Simulation summary

PET-OMAD-S (machine-learned potential) run on rhombohedral NiTi₃S₆ [R-3], +1.5% uniaxial strain along [1-100] finished: volume = 16.1 Å³ per atom [expt.: unstrained NiTi3S6 (R-3): volume 16.95 Å³/atom (diffraction)]
mBEEF run on tetragonal InCd₄Ba₂Si₃ [P-4m2] finished: volume = 25.4 Å³ per atom
rVV10 run on tetragonal GaFe₂Ti [P4/mmm] finished: volume = 12.6 Å³ per atom [expt.: GaFe2Ti (Fm-3m): volume 12.54 Å³/atom (diffraction)]
hybrid DFT (HSE06) run on orthorhombic LuSiNO₂ [Imma] finished: volume = 9.3 Å³ per atom
PET-OMAD-S (machine-learned potential) run on tetragonal Ga₁₂Cu₂LaSr [I4/mmm] finished: volume = 18.4 Å³ per atom
hybrid DFT (HSE06) run on orthorhombic TiAl₂O₅ [Pnnm], +2% biaxial strain in the (010) plane finished: volume = 11.9 Å³ per atom
DFT-PBEsol run on orthorhombic B₅Al₃PSb₇ [Pmm2] finished: volume = 20.9 Å³ per atom
rigid-ion Morse (force field) run on ilmenite-type TiZnO₃ [R-3], +2% biaxial strain in the (0001) plane finished: volume = 10.7 Å³ per atom
r²SCAN+D3(BJ) run on monoclinic C₂N₄O₄S₃ [C2/c], at 1.5 GPa finished: volume = 13.7 Å³ per atom [expt.: C2N4O4S3 (C2/c) at ambient pressure: volume 15.61 Å³/atom (293 K, diffraction)]
DFT (r2SCAN) run on monoclinic ordered Ge₀.₅Sn₀.₅S₀.₂₅Te₀.₆₂₅Se₀.₁₂₅ [P2/m] finished: volume = 26.8 Å³ per atom
DFT-PBEsol run on orthorhombic Pd₃Ca₂O₅ [Cmmm], at 15 GPa finished: volume = 11.2 Å³ per atom
DFT (r2SCAN) run on rhombohedral Pt₄BaO₈ [R-3m] finished: volume = 16.2 Å³ per atom
OFR2 run on Cu2HgGeS3Se [Cm] finished: volume = 20.4 Å³ per atom
DFT (r2SCAN) run on rhombohedral Al₂Cu₃AgIr₂ [R3m] finished: volume = 13.3 Å³ per atom
DFT (r2SCAN) run on orthorhombic ordered ZrIn₀.₅Al₀.₂₅Ga₀.₂₅ [Cmmm], -1% biaxial strain in the (001) plane finished: volume = 20.2 Å³ per atom
DFT (LDA) run on NbS2 [R-3m], +2.4% biaxial strain in the (0001) plane finished: volume = 19.0 Å³ per atom